Simulation summary

TiZr2N (Immm, orthorhombic) | HSE06 | density of electronic states g(E) within roughly 0.2 eV on either side of the Fermi level 0.375 states/eV per atom | average Fermi velocity 4.583 10⁵ m/s
Al4TeSe3At4 (P1) | HSE06+D3(BJ) (remark: doubtful) | effective mass of electrons 0.35 mₑ
AgAlSnTe4 (I-4) | HSE06 | computed minimum direct band gap 1.608 eV
W2CuCoP4 (P-3m1, trigonal) | r2SCAN | volume 14 Å^3/atom
RhPbF6 (R-3, rhombohedral) | PBEsol | volume 16 Å^3/atom
PbHf2Ba3O9 (P-3m1, trigonal) | HISS | computed minimum direct band gap 5.763 eV
HfPtO4 (I41md), on the lattice of GePtO4 | HSE06 | lowest optical-branch frequency at the BZ center (negative for an imaginary mode) -197.7 cm^-1
Ti3Zr3Te4 (Amm2, orthorhombic), +1% uniaxial strain parallel to [100] | rVV10 | E_strain 1.133 meV/atom | uniaxial normal stress (compression negative) 1.503 GPa
IrNb5 (P2/m, monoclinic) | rMS-RPBEl | density of electronic states g(E) within roughly 0.4 eV on either side of the Fermi level 0.761 states/eV per atom
Hf3FeMn2Sb6 (P-31m, trigonal) | PBEsol+SOC | net spin moment 0.9 μB per atom
silicon ditelluride (Ibam, orthorhombic), ε_biax = +1.5% in the (001) plane | vdW-DF-cx | volume 33 Å^3/atom
InGa6N5As2 (R3m) | r2SCAN | density of electronic states g(E) within roughly 0.4 eV on either side of the Fermi level 0.103 states/eV per atom
LuAlWO6 (P312), on the lattice of LaAlWO6 | r2SCAN | mean nearest-neighbour distance 1.990 Å | ⟨d⟩ from the Lu site to its 6 NNs 2.378 Å
Ca2N2S (C2/c, monoclinic), +0.8% uniaxial strain parallel to [010] | r2SCAN (remark: doubtful: the differences between the cells may be largely numerical noise or rounding; without LO-TO splitting) | highest optical phonon frequency at Γ 1583 cm^-1
SnHgSe (Cmme, orthorhombic), ε_biax = -1% in the (001) plane | HISS+SOC | computed band gap 0.0 eV
AlInSc2N4 (R-3m, rhombohedral), -1% uniaxial strain parallel to [0001] | r2SCAN | E_strain 1.512 meV/atom | uniaxial normal stress (compression negative) -4.111 GPa
AlTlO2 (P63/mmc, hexagonal) | PET-OMAD-S (machine-learned potential) | volume 13 Å^3/atom [experiment: AlTlO2 (R-3m): volume 14.90 Å³/atom (diffraction)]
Li2MgCl2Br2 (Cmmm) | MS1 | effective mass of electrons 0.36 mₑ
Sn2Hf (Cmcm, orthorhombic) | HSE06 | density of electronic states g(E) within roughly 0.2 eV on either side of the Fermi level 0.296 states/eV per atom
K2WO4 (I-42m) | HSE12 (remark: without LO-TO splitting) | highest optical phonon frequency at Γ 971 cm^-1 [experiment: K2WO4 (C2/m): highest zone-centre phonon 927 cm⁻¹ (powder, Raman spectroscopy)]
HfVO4 (I41md) | PBEsol+DMFT | long-time d-shell moment in the paramagnet (maximum over sites) 0.899 Bohr magnetons | max. d-shell μ_inst 1.552 Bohr magnetons | quasiparticle mass renormalization 3.077
PbPdF6 (R-3m, rhombohedral) | r2SCAN | computed band gap 1.8 eV
MoTi3Ge2 (P2/m, monoclinic) | LDA | density of electronic states g(E) within roughly 0.4 eV on either side of the Fermi level 0.711 states/eV per atom
ReMoS3Te (P3m1, trigonal) | r2SCAN+D3(BJ) | a 3.199 Å | lattice parameter c 12.96 Å | ρ 7.312 g/cm^3 | mean nearest-neighbour distance 2.451 Å